At the LAK level, Na2SeO4 [Fddd] (uniaxially strained by +2.4% along [001]) shows a computed VBM–CBM gap of 3.96 eV.

At the rev-vdW-DF2 level, HCl [I4mm] (at 3 GPa) shows an average volume per atom of 15.3 Å³/atom. Experimentally, HCl (Cmc21) at ambient pressure has a volume of 19.77 Å³/atom (diffraction).